First-principles data

- trigonal LiTiTa₂N₄ (space group P3̄m1), (0001)-oriented surface: DFT (r2SCAN) E_vac − EF 2.27 eV
- hexagonal Fe₂Ga (space group P6₂22): DFT (r2SCAN) maximum local magnetic moment 2.68 μ_B, saturation magnetization 1.55 T, magnitude of the spin polarisation of the Fermi-level density of states 4 %, energy advantage of parallel spin alignment over the best alternative arrangement 119 meV per magnetic atom
- monoclinic ScRhV₂O₈ (space group C2/m): r2SCAN+U density 4.21 g/cc, decomposition energy (negative if stable) 4 meV/atom
- monoclinic Cs₄NiPtAs₄ (space group C2/m), (100)-oriented surface, slab: large: the study of adsorption in HSE06 (starting from r2SCAN's structures) energy of adsorption of CO from the Heyd–Scuseria–Ernzerhof (HSE06) functional -0.49 eV
- trigonal CaAs₂O₆ (space group P3̄1m): r2SCAN+rVV10 ΔHf -2.00 eV atom⁻¹
- monoclinic FeSb₈(BF₄)₇F₃₆ (space group Cm): r2SCAN+rVV10 shear modulus μ 9 GPa, Young's modulus (Y) 22 GPa
- cubic SrHfF₆ (space group Fm3̄m): DFT (r2SCAN) average volume per atom 21.6 Å^3/atom [experiment: SrHfF6 (P21/c): volume = 15.94 Å³/atom (293 K, diffraction)]
- Cs10Mg7Zn3As10 (space group Pmm2): r2SCAN+rVV10 average volume per atom 32.8 Å^3/atom